First-principles data

Cu2ZnSiS2Se2 [Fmm2, no. 42], -2% isotropic strain within the (001) plane by r²SCAN => computed VBM–CBM gap 1.35 eV
AuBiS2 [R-3m, no. 166] by HSE (remark: without LO-TO splitting) => highest optical phonon frequency at Γ 388 cm-1
Föppl-structure LiO, +0.8% isotropic strain within the (10-10) plane by TASK => computed VBM–CBM gap 3.31 eV [experiment: unstrained LiO (P63/mmc): optical gap = 3.0 eV (powder, 295 K, UV/Vis diffuse reflectance)]
monoclinic InSe, [010], [100] shear strain component = +1.12% by r2SCAN+D3(BJ) => energy difference ΔE with respect to the unstrained lattice 0.264 meV atom⁻¹, shearing stress 0.276 GPa
ordered Sc0.25Ga0.5Al0.25N [Pmm2, no. 25] by N12 => CBM effective mass 0.32 mₑ
LaAs2O4Br [P4/mmm, no. 123] by vdW-DF-cx => atomic volume 15.6 A^3/atom
Ti2CuZn [I4/mmm] by LDA => DOS within ~0.2 eV of E_F 1.190 states/eV per atom, mean Fermi velocity ⟨v_F⟩ 3.436 10⁵ m/s
BiAsSe [C2/m], at 1 GPa by HSE06+D3(BJ) => softest optical mode frequency at q = 0 (negative if unstable) -67.70 cm-1
Mg4IrPtAl2 [P-6m2, no. 187] by GGA-PBEsol => atomic volume 17.5 A^3/atom
LiTiRhPb [F-43m, no. 216] by BLYP (remark: doubtful) => static relative permittivity 43.7
CoPtGe2Si2 [R-3m] by MS-PBEl => DOS within ~0.2 eV of E_F 0.214 states/eV per atom
Cr2GaC [R3m, no. 160] by OFR2 => atomic volume 10.8 A^3/atom